- Ca6Al2O (C2/m): r²SCAN magnetic moment 0.00 μB per atom
- Y3Pd8Au (R3m), 197Au Mössbauer effect: r²SCAN quadrupole splitting (Au) -0.24 mm/s, field gradient Vzz (Au) -2.28 ×10²¹ V/m², field gradient's asymmetry (Au) 0.00
- wurtzite-stannite Cu2HgSiS4: r²SCAN quadrupole coupling size (Hg) 69.9 MHz, highest NQR line (Hg) 36.4 MHz, field gradient's asymmetry (Si) 0.42
- Nb2Fe3Al (P6_3/mmc): r2SCAN+SOC orbital moments (spins along c, Nb) 0.001 μB, orbital moments (spins along c, Fe) 0.047 μB, orbital moments (spins along a, Fe) 0.051 μB
- CsCuZrS3 (Cmcm), geometry: r2SCAN: G0W0@r2SCAN, plus r2SCAN's shift by spin-orbit coupling theoretical least direct gap 1.73 eV; vs observed: band gap = 1.42 eV (diffuse reflectance)
- K2Pd3Se4 (Fddd): r2SCAN+rVV10 rms displacement at 298 K (K, c) 0.152 Å, rms displacement at 298 K (Pd, c) 0.125 Å
- weberite-type La3TaO7: GW (G0W0@r2SCAN) theoretical band gap 5.46 eV; vs observed: band gap = 4.6 eV (orthorhombic weberite)
- NiP3O9 (P-1): r2SCAN+U shifted to the HSE06 gap refractive index at 589 nm 1.21
- Ca2La2N3 (C2/m): r²SCAN magnetic moment 0.00 μB per atom
- HgCdTe2 (I-42d): r2SCAN+rVV10 field gradient Vzz (Hg) 0.08 ×10²¹ V/m², field gradient's asymmetry (Hg) 0.00, quadrupole coupling size (Hg) 0.753 MHz, highest NQR line (Hg) 0.376 MHz
- Ba8AuP5 (I-4), 197Au Mössbauer effect: r2SCAN+rVV10 quadrupole splitting (Au) 0.03 mm/s, field gradient Vzz (Au) 0.33 ×10²¹ V/m², field gradient's asymmetry (Au) 0.00
- Rb2SrP2O6 (C2/m), T/K = 300: r²SCAN lattice thermal conductivity (a) 1.9 W/(m K), lattice thermal conductivity (b) 1.6 W/(m K), lattice thermal conductivity (c) 1.7 W/(m K)
- CsOsRhP2 (I-4m2), 189Os Mössbauer effect: r²SCAN isomer shift against a source of ¹⁸⁹Ir (Os) 0.19 mm/s, quadrupole coupling (Os) 12.47 mm/s, field gradient Vzz (Os) 17.5 ×10²¹ V/m², field gradient's asymmetry (Os) 0.00
- YbIrSi (Pnma), 193Ir Mössbauer effect: r²SCAN quadrupole splitting (Ir) -1.50 mm/s, field gradient Vzz (Ir) -8.75 ×10²¹ V/m², field gradient's asymmetry (Ir) 0.84
- Ta2MnRh9 (P4/mmm): r2SCAN+SOC magnetic anisotropy constant 0.25 MJ/m³, magnetic anisotropy energy 0.27 meV per magnetic atom, magnetic anisotropy field 2.8 T, magnetic hardness parameter 2.53, bound on the energy product 10 kJ/m³
- PrMn4Al8 (I4/mmm): r²SCAN (remark: With all its spins parallel, the crystal lies 4.7 meV per spin above this order in r2SCAN, which is far less than in the model. So its spins don't follow the model, and none of these values can be relied on) Neel temperature without 4f moments 542 K, mean field temperature without 4f moments 805 K, Curie Weiss temperature without 4f moments -657 K, magnon bandwidth 253 meV, fastest magnon speed 82 km/s
- Hg2CdS3 (Cmc21): r2SCAN+rVV10 rms displacement along one axis at 0 K (Hg) 0.049 Å, rms displacement along one axis at 0 K (Cd) 0.048 Å, rms displacement along one axis at 0 K (S) 0.055 Å
- Li2CuScO4 (I-4m2): r2SCAN shifted to the HSE06 gap direct absorption at 589 nm 27 per μm
- C3H3KO3 (potassium pyruvate) (P2_1/c), mobile electrons: HSE06+SOC Seebeck coefficient at 300 K (doping 1e+18 per cm³) -644 μV/K, Seebeck coefficient at 300 K (doping 1e+19 per cm³) -445 μV/K, Seebeck coefficient at 300 K (doping 1e+20 per cm³) -247 μV/K, Seebeck coefficient at 300 K (doping 1e+21 per cm³) -68 μV/K
- MgPd6Au2 (C2/m): r²SCAN field gradient Vzz (Au) -6.07 ×10²¹ V/m², field gradient's asymmetry (Au) 0.04
- film of TaN (11-20) [P-62m] on cubic RuAl (100): r2SCAN+rVV10 contact potential 0.82 eV
- Ba0.9Mg0.1O/GaN interface: r2SCAN with hybrid band edges (remark: a learned potential made the glass; this method missed its lab check) hole barrier -0.358 eV
- BaAu4Al4 (I4/m): r²SCAN quadrupole coupling size (Au) 446 MHz, highest NQR line (Au) 225 MHz
- CsRbAuH3 (P6_3/mmc): r²SCAN field gradient Vzz (Au) 96.6 ×10²¹ V/m², field gradient's asymmetry (Au) 0.00, quadrupole coupling size (Au) 1278 MHz, highest NQR line (Au) 639 MHz